Calculated properties

MACE-MPA-0 (machine-learned potential) gives AlGaO3 in R-3, #148 (-3% strain along [11-20], no Poisson relaxation) a strain energy of 11.04 meV per atom and a longitudinal stress in uniaxial tension (+) or compression (−) of -12.89 GPa.

rev-vdW-DF2 predicts that Se3Y2 in Pnma, #62 (+2% equibiaxial strain in (001), other strain components zero) has an orientationally averaged effective hole mass (harmonic average) of 0.480 m_e, a strain energy of 9.866 meV per atom and a direction-averaged in-plane stress σip (positive for tension) of 3.164 GPa.

GGA-PBE predicts that MgMn6P4 in Amm2 has a cell parameter a of 3.316 Å, a lattice parameter b of 6.848 Å and a unit-cell edge length c of 11.91 Å.

GGA-PBEsol gives RuSi2 in Fm-3m, #225 a V/N of 14.9 Å³ per atom.

GGA-PBE predicts that Mg7N6Si in Ibam, #72 (biaxial ε∥ = +0.8%, (001) plane) has a longest N–X distance (X = first-shell neighbor) of 2.245 Å and a strain perpendicular to the (001) plane of -0.761 %.

GGA-PBEsol predicts that Au2CoNiSn4 in C2/m, #12 (biaxial ε∥ = -3%, (001) plane) has a computed electronic band gap of 0.00 eV.

GGA-PBE predicts that CrTiZrN3 in Imm2 (+1% biaxial strain in the (001) plane) has a cell parameter a of 3.105 Å, a lattice parameter b of 4.440 Å, a unit-cell edge length c of 9.090 Å, a volumetric mass density of 6.177 g/cc, a mean NN distance of 2.120 Å and a minimum first-shell coordination distance d_min of Cr of 2.082 Å.

GGA-PBEsol gives ordered Sc0.75Al0.25N in R-3m, #166 a shear modulus (VRH average) of 157.9 GPa, a Hill Young's modulus EH of 382.9 GPa, an elastic stiffness constant C11 of 443.9 GPa, an elastic stiffness constant C12 of 122.0 GPa, an elastic stiffness constant C13 of 98.08 GPa and an elastic stiffness constant C33 of 472.1 GPa.

GGA-PBE predicts that LaIr3Ge2 in P6/mmm (+3% uniaxial strain along [1-100]) has a D(E) averaged from about 0.2 eV below to about 0.2 eV above EF of 0.313 states/eV per atom, a strain energy of 11.78 meV per atom and a longitudinal stress in uniaxial tension (+) or compression (−) of 6.701 GPa.

GFN1-xTB (tight binding) predicts that ordered Ge0.9375Si0.0625 in Pm, #6 (-1.5% [010] uniaxial strain) has a strain energy of 1.631 meV per atom and a longitudinal stress in uniaxial tension (+) or compression (−) of -1.457 GPa.

r²SCAN gives GaLu4NbO10 in Cc, #9 (remark: doubtful: it includes the strain energy of another functional's geometry) an E_f of -3.30 eV per atom.

rVV10 gives ordered WSe1.25Te0.75 in Cm, #8 a computed min. direct gap of 0.914 eV.

LDA predicts that Pb6S5Se in P-3m1 (remark: doubtful) has a CBM effective mass of 0.13 m_e.

SCAN predicts that cubic BAs in F-43m has a V/N of 13.6 Å³ per atom. Measurements on it find a volume of 13.63 Å³/atom (diffraction).

CHGNet 0.3.0 (machine-learned potential) predicts that MoO6Sr2Ti in I4/m, #87 has a V/N of 12.8 Å³ per atom.

GGA-PBE predicts that ordered SnSi2.5Ge2.5C in R3m, #160 has a V/N of 20.4 Å³ per atom.